How well do first-principles methods describe C6H11Cl2N3O10 (P-1)?

### Volume
| source | value | notes |
|---|---|---|
| r2SCAN+rVV10 | 9.71 Å³/atom | calculated |
| experiment | 10.13 Å³/atom | 115 K, diffraction |